Relaxed structures from a DFT study of interstitial Cu in LiTaO3 (R3c)

They can include metastable forms and reference structures, such as a clean host or a free molecule. Learned potentials proposed many of the starting structures, and made any amorphous part.

A periodic cell (CuLi16O48Ta16, charge +1), relaxed in r2SCAN with forces of up to 0.16 eV/Å left:
81
Lattice="5.1374 -8.8982 0 -5.1374 -8.8982 0 -5.1374 -2.9661 -9.201" pbc="T T T"
Li -2.586 -16.305 -9.179
Li -5.139 -11.884 -9.173
Li -2.556 -7.409 -9.176
Ta -7.675 -10.373 -8.514
Ta -2.599 -10.359 -8.516
Ta -5.153 -5.969 -8.517
Ta -5.142 -14.832 -8.356
O -4.217 -19.468 -7.589
O -1.587 -11.716 -7.587
O -4.476 -4.411 -7.593
O -4.147 -16.177 -7.47
O -1.646 -15.054 -7.531
O -6.805 -15.012 -7.472
O -4.466 -13.296 -7.477
O -6.691 -11.692 -7.527
O -4.222 -10.583 -7.522
O -7.053 -8.849 -7.527
O -1.944 -8.844 -7.534
O -4.14 -7.261 -7.523
Li -2.55 -13.357 -6.882
Li -5.138 -8.899 -6.851
Li -0.02 -8.912 -6.889
Li -2.578 -4.424 -6.882
Ta -0.005 -11.871 -6.369
Ta -2.544 -16.338 -6.177
Ta -5.134 -11.836 -6.175
Ta -2.604 -7.429 -6.177
O -1.02 -13.184 -5.305
O -0.636 -10.314 -5.317
O -3.487 -3.186 -5.305
O -3.55 -17.648 -5.207
O -3.201 -14.788 -5.225
O -6.137 -13.181 -5.22
O -3.496 -12.046 -5.2
O -5.787 -10.321 -5.215
O -3.58 -8.75 -5.214
O -6.047 -7.622 -5.209
O -0.936 -7.616 -5.223
O -3.238 -5.896 -5.208
Li -5.133 -14.828 -4.6
Li -0.017 -14.843 -4.603
Li -7.683 -10.384 -4.597
Li -2.575 -10.356 -4.604
Ta -2.59 -13.371 -3.916
Ta -5.142 -8.899 -3.857
Ta -0.019 -8.865 -3.923
Ta -2.542 -4.458 -3.917
Cu 0.038 -11.838 -3.795
O -1.65 -18.002 -2.908
O -1.548 -14.648 -2.932
O -4.215 -13.553 -2.936
O 0.915 -13.52 -2.915
O -1.877 -11.832 -2.923
O -4.133 -10.227 -2.911
O 0.979 -10.227 -2.92
O -1.639 -9.132 -2.937
O -4.487 -7.366 -2.911
O 0.643 -7.36 -2.946
O -1.568 -5.773 -2.934
O -1.955 -2.913 -2.94
Li -2.562 -16.31 -2.298
Li -2.571 -7.427 -2.298
Li -0.011 -2.959 -2.297
Li -0.036 -11.88 -1.694
Ta 0.002 -14.829 -1.576
Ta -2.567 -10.395 -1.579
Ta 2.552 -10.388 -1.575
Ta -0.002 -5.939 -1.605
O -1.013 -16.145 -0.638
O -0.62 -13.306 -0.564
O -3.576 -11.728 -0.646
O 1.54 -11.685 -0.575
O -0.94 -10.616 -0.567
O -3.195 -8.851 -0.642
O 1.903 -8.84 -0.645
O -0.992 -7.266 -0.642
O -3.474 -6.129 -0.638
O 1.646 -6.126 -0.64
O -0.657 -4.407 -0.647
O -0.937 -1.704 -0.635
Li -5.137 -8.901 -0.125

A periodic cell (CuLi16O48Ta16, charge +3, atomic moments summing to 1.9 μB), relaxed in r2SCAN with forces of up to 0.57 eV/Å left:
81
Lattice="5.1374 -8.8982 0 -5.1374 -8.8982 0 -5.1374 -2.9661 -9.201" pbc="T T T"
Li -7.677 -16.271 -9.177
Li -2.611 -16.292 -9.173
Li -5.129 -11.886 -9.184
Ta -7.65 -10.341 -8.533
Ta -2.623 -10.332 -8.531
Ta -5.147 -5.984 -8.531
Ta -5.136 -14.817 -8.354
O -4.234 -19.393 -7.564
O -1.617 -11.742 -7.574
O -4.414 -4.414 -7.567
O -4.115 -16.14 -7.453
O -6.786 -15.04 -7.45
O -1.603 -15.015 -7.489
O -4.498 -13.278 -7.452
O -6.727 -11.66 -7.499
O -4.231 -10.579 -7.52
O -1.937 -8.874 -7.505
O -7.047 -8.822 -7.525
O -4.124 -7.257 -7.52
Li -5.152 -17.711 -6.925
Li -7.639 -13.356 -6.93
Li -2.604 -13.369 -6.893
Li -5.133 -8.884 -6.848
Ta 0.005 -11.857 -6.571
Ta -2.522 -16.345 -6.174
Ta -5.134 -11.796 -6.175
Ta -2.623 -7.429 -6.175
O -3.548 -17.62 -5.177
O -3.158 -14.744 -5.227
O -6.195 -13.145 -5.228
O -0.931 -13.088 -5.183
O -3.514 -12.046 -5.174
O -0.612 -10.439 -5.175
O -5.792 -10.299 -5.204
O -3.584 -8.75 -5.204
O -0.924 -7.674 -5.225
O -6.035 -7.609 -5.197
O -3.218 -5.895 -5.182
O -3.607 -3.132 -5.176
Li -5.134 -14.823 -4.732
Li -7.683 -10.357 -4.585
Li -2.592 -10.358 -4.579
Li -5.136 -5.941 -4.602
Ta -2.635 -13.386 -3.9
Cu -0.004 -11.85 -3.927
Ta -5.137 -8.885 -3.856
Ta -0.014 -8.808 -3.9
Ta -2.498 -4.467 -3.901
O 0.851 -13.387 -2.953
O -1.756 -11.821 -2.956
O -1.655 -18.021 -2.904
O -1.575 -14.631 -2.905
O -4.231 -13.519 -2.9
O 0.903 -10.348 -2.95
O -4.099 -10.201 -2.907
O -1.617 -9.096 -2.9
O 0.673 -7.351 -2.91
O -4.508 -7.332 -2.909
O -1.577 -5.782 -2.904
O -1.94 -2.925 -2.913
Li -2.533 -16.323 -2.298
Li -5.131 -11.81 -2.311
Li -2.603 -7.415 -2.295
Li 0.02 -11.846 -1.707
Ta -0.023 -14.803 -1.571
Ta -2.543 -10.364 -1.567
Ta 2.565 -10.401 -1.569
Ta -0.002 -5.92 -1.586
O -3.566 -11.709 -0.657
O 1.908 -8.837 -0.663
O -3.482 -6.117 -0.655
O -1.021 -16.124 -0.633
O -0.612 -13.286 -0.554
O 1.552 -11.673 -0.553
O -3.188 -8.84 -0.623
O -0.984 -7.254 -0.616
O 1.64 -6.104 -0.609
O -0.665 -4.404 -0.61
O -0.933 -1.699 -0.622
O -0.933 -10.602 -0.547
Li -5.141 -8.883 -0.41

A periodic cell (CuLi16O48Ta16, charge +2, atomic moments summing to 1 μB), relaxed in r2SCAN with forces of up to 0.49 eV/Å left:
81
Lattice="5.1374 -8.8982 0 -5.1374 -8.8982 0 -5.1374 -2.9661 -9.201" pbc="T T T"
Li -7.674 -16.273 -9.176
Li -2.588 -16.292 -9.178
Li -5.137 -11.876 -9.184
Ta -7.687 -10.36 -8.514
Ta -2.619 -10.319 -8.526
Ta -5.143 -5.973 -8.53
Ta -5.132 -14.819 -8.355
O -4.236 -19.452 -7.572
O -1.609 -11.712 -7.595
O -4.42 -4.418 -7.57
O -4.128 -16.159 -7.468
O -6.789 -15.022 -7.462
O -1.618 -15.048 -7.519
O -4.483 -13.277 -7.458
O -6.716 -11.673 -7.509
O -4.232 -10.561 -7.516
O -1.928 -8.852 -7.509
O -7.057 -8.841 -7.522
O -4.123 -7.253 -7.523
Li -2.572 -13.371 -6.9
Li -7.666 -13.347 -6.901
Li -5.14 -8.873 -6.851
Li -0.004 -8.877 -6.882
Ta -0.048 -11.912 -6.478
Ta -2.536 -16.342 -6.179
Ta -5.138 -11.798 -6.178
Ta -2.603 -7.42 -6.171
O -1.053 -13.195 -5.349
O -3.555 -17.642 -5.201
O -3.216 -14.787 -5.221
O -6.19 -13.141 -5.225
O -3.52 -12.034 -5.179
O -0.611 -10.429 -5.181
O -5.793 -10.3 -5.202
O -3.577 -8.742 -5.21
O -0.926 -7.652 -5.221
O -6.045 -7.616 -5.203
O -3.22 -5.883 -5.193
O -3.615 -3.147 -5.162
Li -2.555 -19.263 -4.582
Li -5.149 -14.825 -4.648
Li -0.017 -14.831 -4.637
Li -2.573 -10.354 -4.596
Ta -2.621 -13.391 -3.939
Cu 0.002 -11.859 -3.874
Ta -5.126 -8.882 -3.855
Ta 0.002 -8.834 -3.892
Ta -2.514 -4.447 -3.902
O -1.768 -11.837 -2.964
O -1.623 -17.993 -2.886
O -1.559 -14.634 -2.934
O -4.22 -13.529 -2.926
O 0.857 -13.405 -2.942
O -4.096 -10.213 -2.92
O 0.987 -10.204 -2.881
O -1.619 -9.106 -2.912
O -4.487 -7.329 -2.917
O 0.66 -7.332 -2.927
O -1.584 -5.77 -2.91
O -1.943 -2.91 -2.91
Li -2.543 -16.305 -2.302
Li -5.131 -11.824 -2.301
Li -2.585 -7.425 -2.285
Li 0.033 -11.828 -1.703
Ta -0.014 -14.802 -1.581
Ta -2.543 -10.381 -1.582
Ta 2.57 -10.368 -1.56
Ta -0.006 -5.926 -1.593
O -3.559 -11.72 -0.663
O -1.021 -16.108 -0.639
O -0.606 -13.278 -0.566
O 1.564 -11.661 -0.55
O -0.926 -10.604 -0.561
O -3.179 -8.848 -0.641
O 1.914 -8.815 -0.638
O -0.988 -7.245 -0.619
O -3.484 -6.12 -0.649
O 1.644 -6.091 -0.619
O -0.657 -4.391 -0.635
O -0.913 -1.681 -0.613
Li -5.13 -8.869 -0.262

A periodic cell (CuLi16O48Ta16, charge +5), relaxed in r2SCAN with forces of up to 0.33 eV/Å left:
81
Lattice="5.1374 -8.8982 0 -5.1374 -8.8982 0 -5.1374 -2.9661 -9.201" pbc="T T T"
Li -5.112 -20.694 -9.154
Li -5.215 -11.875 -9.15
Li -7.661 -7.479 -9.143
Ta -7.709 -10.384 -8.68
Ta -5.153 -14.902 -8.416
Ta -2.616 -10.334 -8.416
Ta -5.078 -5.914 -8.415
O -4.147 -19.533 -7.494
O -4.521 -13.317 -7.452
O -6.692 -11.623 -7.502
O -7.137 -8.887 -7.496
O -1.915 -8.835 -7.452
O -4.171 -16.184 -7.379
O -1.616 -15.056 -7.443
O -6.799 -15.036 -7.442
O -1.562 -11.668 -7.45
O -4.221 -10.544 -7.382
O -4.126 -7.268 -7.447
O -4.449 -4.418 -7.388
Li -5.134 -17.867 -6.995
Li -7.65 -13.309 -7.021
Li -5.195 -8.863 -7.021
Li -2.565 -13.345 -6.809
Ta -2.494 -16.271 -6.196
Ta -5.134 -11.96 -6.207
Ta -0.075 -11.825 -6.198
Li -7.701 -10.373 -6.24
Ta -2.569 -7.42 -6.199
O -3.187 -14.812 -5.171
O -6.205 -13.178 -5.194
O -0.994 -13.146 -5.168
O -3.536 -12.082 -5.165
O -0.598 -10.283 -5.198
O -3.547 -8.785 -5.173
O -6.041 -7.682 -5.185
O -0.907 -7.583 -5.159
O -3.265 -5.892 -5.169
O -3.391 -17.848 -5.078
O -6.06 -10.387 -5.082
O -3.397 -2.911 -5.08
Li -5.1 -14.766 -4.556
Li -0.078 -14.825 -4.559
Li -2.527 -10.452 -4.563
Cu 2.574 -10.389 -4.042
Ta -2.57 -13.348 -3.857
Ta -4.995 -8.894 -3.9
Ta -0.075 -8.783 -3.89
Ta -2.631 -4.583 -3.903
O -1.691 -18.103 -2.884
O -1.567 -14.676 -2.888
O 0.896 -13.561 -2.894
O -4.219 -13.547 -2.881
O -1.916 -11.816 -2.889
O -4.115 -10.241 -2.891
O 1.106 -10.219 -2.887
O -4.541 -7.416 -2.856
O 0.663 -7.343 -2.899
O -1.574 -5.716 -2.867
O -1.976 -2.846 -2.885
O -1.579 -9.131 -2.849
Li -5.101 -11.855 -2.299
Li -0.01 -11.899 -2.295
Li -2.565 -7.414 -2.304
Li 2.55 -7.386 -2.295
Ta -0.072 -14.827 -1.55
Ta -2.537 -10.454 -1.544
Ta 0.037 -5.872 -1.548
Ta 2.564 -10.392 -1.271
O -0.992 -7.251 -0.652
O -1.059 -16.166 -0.585
O -0.897 -10.629 -0.567
O -3.22 -8.873 -0.643
O -3.51 -6.125 -0.638
O -0.633 -4.36 -0.575
O -0.657 -13.313 -0.538
O 1.611 -11.776 -0.479
O -3.563 -11.711 -0.539
O 1.844 -8.866 -0.479
O 1.632 -6.13 -0.534
O -0.894 -1.62 -0.479
Li 2.563 -4.453 -0.009

A periodic cell (CuLi16O48Ta16, charge +4, atomic moments summing to 0.9 μB), relaxed in r2SCAN with forces of up to 0.11 eV/Å left:
81
Lattice="5.1374 -8.8982 0 -5.1374 -8.8982 0 -5.1374 -2.9661 -9.201" pbc="T T T"
Li -7.668 -16.257 -9.176
Li -2.614 -16.29 -9.18
Li -5.122 -11.892 -9.183
Ta -7.651 -10.336 -8.531
Ta -2.643 -10.316 -8.535
Ta -5.144 -5.996 -8.544
Ta -5.132 -14.82 -8.364
O -1.642 -11.759 -7.575
O -4.387 -4.418 -7.556
O -4.247 -19.391 -7.547
O -4.101 -16.13 -7.453
O -1.584 -15.017 -7.484
O -6.747 -11.652 -7.488
O -4.244 -10.571 -7.52
O -1.932 -8.891 -7.489
O -7.044 -8.822 -7.525
O -4.113 -7.257 -7.525
O -6.774 -15.059 -7.446
O -4.519 -13.273 -7.445
Li -7.609 -13.381 -6.953
Li -5.146 -17.689 -6.934
Li -2.643 -13.399 -6.945
Li -5.132 -8.876 -6.843
Ta -0.025 -11.875 -6.617
Ta -2.512 -16.361 -6.181
Ta -5.137 -11.777 -6.178
Ta -2.629 -7.431 -6.175
O -3.55 -17.621 -5.176
O -3.166 -14.747 -5.234
O -6.236 -13.125 -5.235
O -0.938 -13.124 -5.21
O -3.532 -12.049 -5.16
O -5.795 -10.292 -5.195
O -3.586 -8.752 -5.203
O -0.92 -7.708 -5.224
O -6.033 -7.612 -5.193
O -3.207 -5.892 -5.178
O -0.623 -10.501 -5.117
O -3.681 -3.102 -5.094
Li -5.154 -14.824 -4.783
Li -2.611 -10.359 -4.571
Li -5.126 -5.957 -4.601
Li -2.54 -19.231 -4.546
Cu -0.013 -11.866 -3.957
Ta -2.647 -13.415 -3.919
Ta -5.129 -8.882 -3.854
Ta 0.01 -8.797 -3.872
Ta -2.486 -4.475 -3.884
O 0.818 -13.336 -2.981
O -1.663 -11.839 -3
O -1.637 -18.025 -2.89
O -1.583 -14.637 -2.904
O -4.228 -13.516 -2.896
O 0.92 -10.331 -2.934
O -4.074 -10.2 -2.912
O -1.608 -9.09 -2.89
O -4.511 -7.316 -2.909
O 0.684 -7.341 -2.897
O -1.578 -5.789 -2.895
O -1.937 -2.931 -2.9
Li -2.529 -16.337 -2.298
Li -5.117 -11.797 -2.313
Li -2.611 -7.413 -2.3
Li 0.029 -11.833 -1.715
Ta -0.047 -14.807 -1.563
Ta 2.571 -10.399 -1.56
Ta -2.531 -10.336 -1.561
Ta 0.001 -5.917 -1.582
O -3.553 -11.703 -0.668
O 1.915 -8.829 -0.656
O -3.492 -6.115 -0.655
O -1.022 -16.124 -0.624
O -0.611 -13.28 -0.557
O -3.194 -8.838 -0.619
O -0.985 -7.246 -0.606
O 1.641 -6.091 -0.602
O -0.664 -4.404 -0.61
O -0.921 -1.695 -0.612
O 1.56 -11.668 -0.543
O -0.928 -10.599 -0.547
Li -5.142 -8.883 -0.493

A periodic cell (CuLi16O48Ta16, charge +3, atomic moments summing to 1.9 μB), relaxed in r2SCAN with forces of up to 0.26 eV/Å left:
81
Lattice="5.1374 -8.8982 0 -5.1374 -8.8982 0 -5.1374 -2.9661 -9.201" pbc="T T T"
Ta -5.169 -14.765 -8.537
Ta -7.675 -10.376 -8.541
Ta -5.085 -5.893 -8.544
Ta -2.557 -10.372 -8.399
O -4.151 -16.136 -7.587
O -1.638 -14.986 -7.618
O -7.003 -8.83 -7.567
O -4.097 -7.213 -7.563
O -4.469 -4.354 -7.58
O -4.168 -19.463 -7.535
O -6.772 -14.998 -7.519
O -4.485 -13.277 -7.535
O -6.68 -11.683 -7.548
O -1.556 -11.695 -7.47
O -4.215 -10.55 -7.492
O -1.896 -8.832 -7.49
Li -7.712 -13.307 -6.955
Li -2.553 -13.334 -6.971
Li -5.092 -8.843 -6.967
Li -5.125 -17.783 -6.877
Ta -2.588 -16.273 -6.427
Ta -5.152 -11.852 -6.246
Ta 0.077 -11.834 -6.223
Ta -2.551 -7.403 -6.215
O -3.143 -14.775 -5.262
O -6.129 -13.2 -5.255
O -3.472 -12.041 -5.26
O -0.569 -10.302 -5.252
O -3.597 -8.702 -5.255
O -3.438 -3.166 -5.251
O -3.515 -17.519 -5.236
O -0.885 -13.237 -5.209
O -5.807 -10.316 -5.234
O -0.93 -7.577 -5.218
O -6.071 -7.497 -5.211
O -3.312 -5.884 -5.21
Li -5.088 -14.822 -4.676
Li -2.607 -19.238 -4.636
Li -2.515 -10.315 -4.647
Cu 0.011 -14.817 -4.374
Ta -2.609 -13.245 -3.967
Ta -5.15 -8.958 -3.951
Li -2.582 -16.254 -3.887
Ta 0.016 -8.873 -3.915
Ta -2.471 -4.408 -3.917
O -1.673 -17.879 -2.951
O -1.531 -14.713 -3.032
O 0.898 -13.584 -3.012
O -1.9 -11.772 -2.974
O 1.036 -10.182 -2.957
O -1.623 -9.064 -2.956
O 0.784 -7.35 -2.957
O -4.506 -7.289 -3.025
O -4.155 -13.541 -2.938
O -4.135 -10.174 -2.936
O -1.519 -5.747 -2.945
O -1.914 -2.901 -2.934
Li 0.022 -11.823 -2.374
Li -2.542 -7.378 -2.387
Li 0.019 -2.949 -2.234
Li 2.591 -7.46 -1.825
Ta 2.57 -10.351 -1.597
Ta -2.539 -10.342 -1.625
Ta 0.05 -5.934 -1.601
Ta 0.003 -14.814 -1.509
O -0.675 -13.272 -0.661
O -3.541 -11.662 -0.665
O 1.556 -11.675 -0.668
O -3.193 -8.798 -0.67
O -0.976 -7.239 -0.658
O -0.573 -4.381 -0.674
O -0.899 -1.669 -0.683
O -0.983 -16.142 -0.596
O -0.904 -10.543 -0.642
O 1.967 -8.833 -0.584
O 1.683 -6.154 -0.606
O -3.475 -6.086 -0.64
Li -2.506 -4.383 -0.177
Li 0.036 -8.862 -0.062
Li -5.109 -8.909 -0.011
Li 2.539 -4.431 -0.013

A periodic cell (CuLi16O48Ta16, charge +1), relaxed in r2SCAN with forces of up to 0.18 eV/Å left:
81
Lattice="5.1374 -8.8982 0 -5.1374 -8.8982 0 -5.1374 -2.9661 -9.201" pbc="T T T"
Li -2.601 -16.314 -9.19
Li -5.158 -11.891 -9.192
Li -2.568 -7.415 -9.167
Ta -7.693 -10.381 -8.507
Ta -2.612 -10.366 -8.515
Ta -5.167 -5.978 -8.519
Ta -5.154 -14.84 -8.371
O -4.237 -19.48 -7.588
O -1.601 -11.728 -7.584
O -4.492 -4.418 -7.592
O -4.158 -16.18 -7.472
O -1.658 -15.061 -7.527
O -6.819 -15.023 -7.482
O -4.485 -13.304 -7.48
O -6.708 -11.698 -7.525
O -4.233 -10.591 -7.523
O -7.068 -8.858 -7.522
O -1.952 -8.853 -7.528
O -4.153 -7.271 -7.525
Li -2.576 -13.371 -6.868
Li -5.155 -8.908 -6.856
Li -0.025 -8.92 -6.911
Li -2.592 -4.429 -6.896
Ta -0.035 -11.893 -6.365
Ta -2.561 -16.339 -6.174
Ta -5.141 -11.848 -6.177
Ta -2.617 -7.432 -6.183
O -1.032 -13.194 -5.293
O -0.656 -10.334 -5.299
O -3.488 -3.192 -5.321
O -3.569 -17.656 -5.208
O -3.21 -14.79 -5.222
O -6.145 -13.184 -5.212
O -3.504 -12.056 -5.202
O -5.79 -10.325 -5.22
O -3.59 -8.751 -5.213
O -6.064 -7.63 -5.205
O -0.947 -7.608 -5.225
O -3.249 -5.898 -5.213
Li -5.132 -14.826 -4.595
Li -0.029 -14.843 -4.59
Li -7.667 -10.373 -4.618
Li -2.585 -10.375 -4.595
Ta -2.588 -13.37 -3.902
Ta -5.151 -8.904 -3.861
Ta -0.044 -8.854 -3.93
Ta -2.556 -4.47 -3.919
Cu 0.198 -11.724 -3.817
O -1.655 -18.016 -2.909
O -1.568 -14.663 -2.927
O -4.224 -13.553 -2.932
O 0.885 -13.519 -2.931
O -1.865 -11.839 -2.923
O -4.141 -10.239 -2.919
O 0.963 -10.173 -2.873
O -1.659 -9.132 -2.94
O -4.498 -7.37 -2.913
O 0.625 -7.349 -2.95
O -1.586 -5.774 -2.927
O -1.98 -2.916 -2.941
Li -2.59 -7.432 -2.274
Li 2.559 -7.432 -2.299
Li -0.026 -2.966 -2.298
Li -0.155 -11.931 -1.736
Ta -0.01 -14.841 -1.579
Ta -2.587 -10.4 -1.586
Ta 2.539 -10.397 -1.568
Ta -0.013 -5.945 -1.605
O -1.022 -16.154 -0.635
O -0.643 -13.326 -0.558
O -3.59 -11.733 -0.646
O 1.519 -11.701 -0.584
O -0.959 -10.625 -0.571
O -3.209 -8.858 -0.644
O 1.9 -8.844 -0.639
O -1.008 -7.269 -0.64
O -3.489 -6.135 -0.64
O 1.631 -6.132 -0.631
O -0.673 -4.41 -0.646
O -0.946 -1.712 -0.63
Li -5.146 -8.908 -0.097

A periodic cell (CuLi16O48Ta16, charge +1), relaxed in r2SCAN with forces of up to 0.27 eV/Å left:
81
Lattice="5.1374 -8.8982 0 -5.1374 -8.8982 0 -5.1374 -2.9661 -9.201" pbc="T T T"
Li -2.565 -16.296 -9.199
Li -5.117 -11.858 -9.18
Ta -7.703 -10.317 -8.551
Ta -5.113 -14.821 -8.517
Ta -2.554 -10.373 -8.472
Ta -5.158 -5.966 -8.541
Cu -7.756 -13.142 -8.369
O -4.18 -19.509 -7.558
O -1.645 -15.031 -7.557
O -7.053 -8.819 -7.564
O -4.471 -4.409 -7.564
O -4.137 -16.135 -7.537
O -6.8 -14.954 -7.534
O -4.505 -13.279 -7.545
O -6.677 -11.673 -7.542
O -1.544 -11.689 -7.522
O -4.19 -10.564 -7.51
O -1.897 -8.824 -7.539
O -4.112 -7.226 -7.543
Li -2.564 -13.336 -6.913
Li -5.126 -8.883 -6.9
Li 0.006 -8.91 -6.898
Li -2.447 -4.563 -6.304
Ta -2.557 -16.309 -6.216
Ta 0.034 -11.878 -6.197
Ta -5.121 -11.85 -6.183
Ta -2.551 -7.418 -6.2
O -3.541 -17.64 -5.255
O -3.205 -14.772 -5.256
O -0.978 -13.203 -5.257
O -5.785 -10.309 -5.256
O -0.594 -10.327 -5.267
O -6.044 -7.603 -5.255
O -0.89 -7.609 -5.261
O -6.119 -13.156 -5.174
O -3.47 -12.064 -5.244
O -3.563 -8.719 -5.247
O -3.159 -5.894 -5.174
O -3.465 -3.215 -5.209
Li -2.531 -10.366 -4.714
Li -5.133 -14.815 -4.588
Li -7.692 -10.395 -4.597
Li -5.099 -5.929 -4.601
Ta -2.558 -13.369 -3.93
Ta -5.153 -8.872 -3.92
Ta 0.042 -8.883 -3.929
Ta -2.563 -4.44 -3.771
O -1.882 -11.817 -2.994
O -4.143 -10.226 -2.997
O -1.634 -9.095 -3.014
O -1.641 -17.984 -2.934
O -1.555 -14.667 -2.932
O -4.192 -13.558 -2.943
O 0.916 -13.516 -2.887
O 1.025 -10.202 -2.942
O 0.67 -7.355 -2.948
O -4.498 -7.348 -2.947
O -1.562 -5.788 -2.89
O -1.892 -2.902 -2.892
Li -2.551 -16.304 -2.273
Li -5.108 -11.865 -2.314
Li 0.011 -11.826 -2.283
Li -2.575 -7.434 -2.343
Ta -2.562 -10.389 -1.764
Ta -0.022 -14.826 -1.59
Ta 2.575 -10.343 -1.588
Ta 0.042 -5.951 -1.598
O -3.199 -8.805 -0.754
O -3.58 -11.695 -0.717
O -0.927 -10.581 -0.689
O -0.993 -16.151 -0.628
O -0.655 -13.293 -0.618
O 1.561 -11.673 -0.632
O 1.935 -8.821 -0.625
O -0.962 -7.259 -0.626
O -3.489 -6.104 -0.63
O 1.674 -6.126 -0.624
O -0.628 -4.402 -0.649
O -0.922 -1.661 -0.621
Li -0.004 -17.777 -0.024
Li -2.568 -13.34 -0.01

A periodic cell (CuLi16O48Ta16, charge +1), relaxed in r2SCAN with forces of up to 0.21 eV/Å left:
81
Lattice="5.1374 -8.8982 0 -5.1374 -8.8982 0 -5.1374 -2.9661 -9.201" pbc="T T T"
Li -5.105 -11.825 -9.178
Ta -5.158 -14.772 -8.552
Ta -5.096 -5.892 -8.555
Ta -7.689 -10.388 -8.545
Ta -2.553 -10.362 -8.413
O -4.155 -16.148 -7.593
O -6.774 -15.008 -7.557
O -1.641 -14.978 -7.601
O -7.011 -8.835 -7.592
O -4.122 -7.215 -7.55
O -4.464 -4.364 -7.563
O -4.18 -19.46 -7.539
O -4.488 -13.28 -7.546
O -6.677 -11.677 -7.544
O -1.548 -11.684 -7.496
O -4.202 -10.553 -7.498
O -1.889 -8.816 -7.508
Li -5.127 -17.787 -6.909
Li -7.668 -13.327 -6.877
Li -2.564 -13.296 -6.886
Li -5.119 -8.881 -6.885
Ta -2.589 -16.297 -6.425
Ta -5.138 -11.852 -6.186
Ta 0.058 -11.832 -6.211
Ta -2.542 -7.39 -6.216
O -0.596 -10.291 -5.251
O -3.139 -5.815 -5.264
O -3.538 -17.546 -5.242
O -3.138 -14.81 -5.235
O -6.122 -13.167 -5.224
O -0.977 -13.146 -5.239
O -3.473 -12.08 -5.241
O -5.765 -10.322 -5.219
O -3.569 -8.701 -5.242
O -6.125 -7.64 -5.247
O -0.914 -7.576 -5.22
Cu -5.09 -5.96 -5.159
O -3.455 -3.138 -5.223
Li -5.115 -14.789 -4.616
Li -2.548 -10.372 -4.641
Li -7.687 -10.34 -4.623
Li -2.557 -16.289 -3.883
Ta -2.548 -13.331 -3.91
Ta -5.105 -8.863 -3.908
Ta 0.006 -8.875 -3.921
Ta -2.555 -4.408 -3.867
O -1.668 -17.876 -2.952
O -1.893 -11.795 -2.957
O 0.765 -7.347 -2.959
O -1.645 -14.731 -2.894
O -4.192 -13.532 -2.949
O 0.963 -13.504 -2.879
O -4.126 -10.203 -2.945
O 1.029 -10.174 -2.947
O -1.627 -9.069 -2.948
O -4.464 -7.378 -2.888
O -1.536 -5.745 -2.936
O -1.893 -2.865 -2.94
Li -5.124 -11.848 -2.344
Li 0.03 -11.827 -2.297
Li -2.545 -7.373 -2.29
Li 2.603 -7.356 -1.817
Ta 0.005 -14.812 -1.625
Ta -2.554 -10.361 -1.641
Ta 2.585 -10.332 -1.613
Ta 0.034 -5.917 -1.613
O -0.638 -13.262 -0.668
O -3.541 -11.684 -0.657
O 1.58 -11.648 -0.659
O -0.905 -10.546 -0.655
O -3.192 -8.834 -0.653
O -0.982 -7.245 -0.672
O -0.607 -4.376 -0.667
O -0.893 -1.644 -0.667
O -0.998 -16.106 -0.589
O 1.965 -8.812 -0.6
O -3.491 -6.127 -0.639
O 1.652 -6.131 -0.595
Li -2.557 -4.423 -0.217
Li 0.006 -17.751 -0.017
Li -2.54 -13.334 -0.013

A periodic cell (CuLi16O48Ta16, charge +2, atomic moments summing to 1 μB), relaxed in r2SCAN with forces of up to 0.26 eV/Å left:
81
Lattice="5.1374 -8.8982 0 -5.1374 -8.8982 0 -5.1374 -2.9661 -9.201" pbc="T T T"
Ta -5.152 -14.766 -8.55
Ta -7.688 -10.393 -8.546
Ta -5.094 -5.895 -8.542
Ta -2.545 -10.367 -8.404
O -4.153 -16.142 -7.599
O -6.763 -15.004 -7.557
O -1.639 -14.981 -7.601
O -7.02 -8.833 -7.591
O -4.105 -7.21 -7.551
O -4.464 -4.369 -7.56
O -4.175 -19.479 -7.532
O -4.478 -13.273 -7.543
O -6.674 -11.683 -7.548
O -1.552 -11.697 -7.474
O -4.2 -10.548 -7.497
O -1.877 -8.824 -7.515
Li -5.12 -17.792 -6.895
Li -7.688 -13.329 -6.901
Li -2.552 -13.322 -6.913
Li -5.102 -8.849 -6.948
Ta -2.589 -16.286 -6.426
Ta -5.128 -11.861 -6.221
Ta 0.063 -11.85 -6.21
Ta -2.535 -7.386 -6.218
O -3.458 -12.067 -5.259
O -3.582 -8.689 -5.26
O -3.155 -5.837 -5.26
O -3.529 -17.542 -5.245
O -3.15 -14.797 -5.242
O -0.896 -13.255 -5.213
O -6.111 -13.165 -5.23
O -5.786 -10.308 -5.243
O -0.585 -10.32 -5.241
O -6.112 -7.56 -5.244
O -0.905 -7.59 -5.23
O -3.446 -3.153 -5.236
Li -2.59 -19.242 -4.64
Li -5.114 -14.81 -4.642
Li -2.529 -10.346 -4.647
Cu -5.107 -5.95 -4.517
Ta -5.14 -8.935 -3.96
Li -2.579 -16.273 -3.882
Ta -2.6 -13.303 -3.916
Ta 0.009 -8.876 -3.921
Ta -2.508 -4.398 -3.884
O -4.516 -7.255 -3.088
O -1.664 -17.869 -2.953
O 0.931 -13.53 -2.958
O -1.903 -11.784 -2.971
O 1.039 -10.175 -2.954
O -1.627 -9.066 -2.956
O 0.766 -7.348 -2.957
O -1.657 -14.71 -2.902
O -4.203 -13.522 -2.945
O -4.132 -10.17 -2.942
O -1.534 -5.746 -2.936
O -1.888 -2.868 -2.942
Li 0.034 -11.824 -2.356
Li -2.57 -7.367 -2.364
Li -5.124 -11.839 -2.265
Li 2.594 -7.39 -1.822
Ta -0.012 -14.803 -1.576
Ta -2.543 -10.354 -1.633
Ta 2.585 -10.338 -1.605
Ta 0.034 -5.927 -1.603
O -0.651 -13.26 -0.673
O -3.544 -11.673 -0.665
O 1.576 -11.66 -0.668
O -0.899 -10.54 -0.655
O -3.2 -8.821 -0.668
O -0.982 -7.245 -0.664
O -3.496 -6.131 -0.662
O -0.594 -4.382 -0.661
O -0.891 -1.655 -0.672
O -0.98 -16.131 -0.599
O 1.972 -8.817 -0.597
O 1.661 -6.144 -0.595
Li -2.539 -4.418 -0.2
Li -2.569 -13.332 -0.006
Li -5.118 -8.886 -0.005
Li 0.039 -8.853 -0.028
